DFT-PBEsol run on CrB-type NbB (Cmcm), +1.12% shear strain between [010] and [001] finished: dimensionless electron–phonon coupling λel-ph = 0.231, electron mean free path (EMFP) at 300 K = 16.93 nm
DFT-PBEsol run on orthorhombic SrSi (Cmcm, #63) finished: dimensionless electron–phonon coupling λel-ph = 0.220, electron mean free path (EMFP) at 300 K = 9.205 nm
DFT-PBEsol run on cubic Pt₃Y (Pm3̄m, #221), using the ScPt₃ cell parameters finished: dimensionless electron–phonon coupling λel-ph = 0.226, electron mean free path (EMFP) at 300 K = 14.54 nm
DFT-PBEsol run on rock-salt ScAs (Fm-3m) finished: dimensionless electron–phonon coupling λel-ph = 0.118, electron mean free path (EMFP) at 300 K = 27.72 nm
DFT-r2SCAN run on B2 AgMg (Pm3̄m, #221) finished: dimensionless electron–phonon coupling λel-ph = 0.236, electron mean free path (EMFP) at 300 K = 25.84 nm
DFT-PBEsol run on fcc Ir (Fm3̄m, #225) finished: dimensionless electron–phonon coupling λel-ph = 0.396, electron mean free path (EMFP) at 300 K = 9.122 nm; vs measured: electron–phonon coupling constant = 0.34 (by McMillan's formula, from Tc and Debye temperature with mu* = 0.13)
DFT-PBEsol run on VB (Cmcm), on the lattice of MoB finished: dimensionless electron–phonon coupling λel-ph = 0.241, electron mean free path (EMFP) at 300 K = 9.221 nm
DFT-PBEsol run on rock-salt HfC (Fm3̄m, #225), under an applied pressure of 4 GPa finished: dimensionless electron–phonon coupling λel-ph = 0.171, electron mean free path (EMFP) at 300 K = 25.59 nm
DFT-r2SCAN run on CsCl-type MgSc finished: dimensionless electron–phonon coupling λel-ph = 0.317, electron mean free path (EMFP) at 300 K = 5.372 nm
DFT-r2SCAN run on fluorite-type Al₂Pt, +3% equibiaxial strain in (110) finished: dimensionless electron–phonon coupling λel-ph = 0.472, electron mean free path (EMFP) at 300 K = 12.14 nm
DFT-PBEsol run on fcc Al, +1% equibiaxial strain in (110) (remark: doubtful: the k-mesh, or the interpolation on it, may be too coarse) finished: dimensionless electron–phonon coupling λel-ph = 0.427, electron mean free path (EMFP) at 300 K = 21.92 nm; vs measured: unstrained Al (Fm-3m): electron–phonon coupling constant = 0.38 (by McMillan's formula, inverted McMillan formula from Tc and the Debye temperature)
DFT-r2SCAN run on cubic CuPt₃ (Pm3̄m, #221), using the Au₃Cu cell parameters finished: dimensionless electron–phonon coupling λel-ph = 0.572, electron mean free path (EMFP) at 300 K = 6.450 nm
DFT-PBEsol run on C15 LaPt2 (Fd-3m) finished: dimensionless electron–phonon coupling λel-ph = 0.202, electron mean free path (EMFP) at 300 K = 9.590 nm
DFT-PBEsol run on hexagonal Be (P6₃/mmc, #194), -1.5% equibiaxial strain in (101̄0) finished: dimensionless electron–phonon coupling λel-ph = 0.172, electron mean free path (EMFP) at 300 K = 62.72 nm; vs measured: unstrained Be (P63/mmc): electron–phonon coupling constant = 0.24 (crystalline state)
DFT-r2SCAN run on B1 ScP, under an applied pressure of 16 GPa finished: dimensionless electron–phonon coupling λel-ph = 0.101, electron mean free path (EMFP) at 300 K = 42.73 nm
DFT-PBEsol run on Ag (Fm-3m), +3% shear strain between [110] and [001] finished: dimensionless electron–phonon coupling λel-ph = 0.122, electron mean free path (EMFP) at 300 K = 52.49 nm; vs measured: unstrained Ag (Fm-3m): electron–phonon coupling constant = 0.1 (empirical, from tunnelling, Tc and specific heat)